Simulation summary

ZrNiGe2Si2 [C2] by PET-OMat-S (machine-learned potential) (remark: without LO-TO splitting) → maximum zone-center phonon frequency (no LO-TO splitting) 388 1/cm
Ir3AgCu4Al8 [Cm] by PET-OMAD-S (machine-learned potential) (remark: without LO-TO splitting) → maximum zone-center phonon frequency (no LO-TO splitting) 413 1/cm
NbMoN2 [P-3m1] by LDA (remark: without LO-TO splitting) → maximum zone-center phonon frequency (no LO-TO splitting) 627 1/cm
TaIrCoNi [Pmmm] by PBEsol (remark: without LO-TO splitting) → maximum zone-center phonon frequency (no LO-TO splitting) 257 1/cm
Pt3Ga2Sb2 [C2/m] by PET-OMat-S (machine-learned potential) (remark: without LO-TO splitting) → maximum zone-center phonon frequency (no LO-TO splitting) 193 1/cm
SiSn [F-43m] by GFN1-xTB (tight binding) (remark: without LO-TO splitting) → maximum zone-center phonon frequency (no LO-TO splitting) 360 1/cm
Li2VInO4 [P2/m] by SevenNet-0 (machine-learned potential) (remark: without LO-TO splitting) → maximum zone-center phonon frequency (no LO-TO splitting) 507 1/cm
cubic perovskite BaMoO3 [Pm-3m] by PET-MAD-S 1.6 (machine-learned potential) (remark: without LO-TO splitting) → maximum zone-center phonon frequency (no LO-TO splitting) 514 1/cm
rock-salt TaC [Fm-3m] by PBEsol (remark: without LO-TO splitting) → maximum zone-center phonon frequency (no LO-TO splitting) 562 1/cm
LiCu2 [P6/mmm] by PBE+D3(BJ) (remark: without LO-TO splitting) → maximum zone-center phonon frequency (no LO-TO splitting) 364 1/cm
zinc-blende GaBi [F-43m], under 4 GPa pressure by LDA (remark: without LO-TO splitting) → maximum zone-center phonon frequency (no LO-TO splitting) 208 1/cm
ScInN2 [R-3m] by PBEsol (remark: without LO-TO splitting) → maximum zone-center phonon frequency (no LO-TO splitting) 575 1/cm
hcp Co [P63/mmc] by PET-OMat-S (machine-learned potential) (remark: without LO-TO splitting) → maximum zone-center phonon frequency (no LO-TO splitting) 264 1/cm
rock-salt ZrN by PBEsol (remark: without LO-TO splitting) → maximum zone-center phonon frequency (no LO-TO splitting) 502 1/cm
HgZnS2 [P63mc] by MACE-MPA-0+D3(BJ) (machine-learned potential) (remark: without LO-TO splitting) → maximum zone-center phonon frequency (no LO-TO splitting) 323 1/cm
AuSbMo2O8 [P2] by MACE-MPA-0 (machine-learned potential) (remark: without LO-TO splitting) → maximum zone-center phonon frequency (no LO-TO splitting) 778 1/cm
AlB5As6 [P-6m2] by PET-OMAD-S+D3(BJ) (machine-learned potential) (remark: without LO-TO splitting) → maximum zone-center phonon frequency (no LO-TO splitting) 746 1/cm
hcp Ag [P63/mmc], -3% biaxial strain in the (0001) plane by revPBE+D3(BJ) (remark: without LO-TO splitting) → maximum zone-center phonon frequency (no LO-TO splitting) 196 1/cm
hexagonal BN, +2% isotropic strain within the (0001) plane by GFN1-xTB (tight binding) (remark: without LO-TO splitting) → maximum zone-center phonon frequency (no LO-TO splitting) 1140 1/cm; vs lab value: unstrained BN (hexagonal, AA' stacking, P63/mmc): highest zone-centre phonon = 1367 cm⁻¹ (infrared spectroscopy)
ScPS4 [I-4] by PET-OMAD-S+D3(BJ) (machine-learned potential) (remark: without LO-TO splitting) → maximum zone-center phonon frequency (no LO-TO splitting) 548 1/cm
cubic AlSb, +1% isotropic strain within the (001) plane by r2SCAN (remark: without LO-TO splitting) → maximum zone-center phonon frequency (no LO-TO splitting) 312 1/cm; vs lab value: unstrained AlSb (F-43m): highest zone-centre phonon = 319 cm⁻¹ (infrared reststrahlen reflectivity)
RuRhCo2 [P3m1] by LDA (remark: without LO-TO splitting) → maximum zone-center phonon frequency (no LO-TO splitting) 317 1/cm
Nb3CP2 [P-3m1] by MACE-MPA-0 (machine-learned potential) (remark: without LO-TO splitting) → maximum zone-center phonon frequency (no LO-TO splitting) 489 1/cm
GeSi3 [R3m], -1.5% isotropic strain within the (0001) plane by PBE (remark: without LO-TO splitting) → maximum zone-center phonon frequency (no LO-TO splitting) 497 1/cm; vs lab value: Si0.75Ge0.25 (diamond-type random alloy, Fd-3m): highest zone-centre phonon = 502 cm⁻¹ (film, 300 K, Raman scattering)
ScBN2 [P-6m2] by rev-vdW-DF2 (remark: without LO-TO splitting) → maximum zone-center phonon frequency (no LO-TO splitting) 947 1/cm
CuPt-ordered In2PAs by PBEsol (remark: without LO-TO splitting) → maximum zone-center phonon frequency (no LO-TO splitting) 301 1/cm
TaN [P63/mmc], -4.5% isotropic strain within the (0001) plane by r2SCAN (remark: without LO-TO splitting) → maximum zone-center phonon frequency (no LO-TO splitting) 613 1/cm
Al4HfZrC5 [R3m] by MACE-MPA-0 (machine-learned potential) (remark: without LO-TO splitting) → maximum zone-center phonon frequency (no LO-TO splitting) 698 1/cm
PtSe [P42/mmc] by PBEsol (remark: without LO-TO splitting) → maximum zone-center phonon frequency (no LO-TO splitting) 285 1/cm
RuCuAl [F-43m] by PBEsol (remark: without LO-TO splitting) → maximum zone-center phonon frequency (no LO-TO splitting) 290 1/cm
rock-salt AgCl [Fm-3m] by PBE (remark: without LO-TO splitting) → maximum zone-center phonon frequency (no LO-TO splitting) 93 1/cm; vs lab value: highest zone-centre phonon = 119 cm⁻¹ (25 K, far-infrared reflection)
GeGa4Te7 [P-3m1] by rVV10 (remark: without LO-TO splitting) → maximum zone-center phonon frequency (no LO-TO splitting) 162 1/cm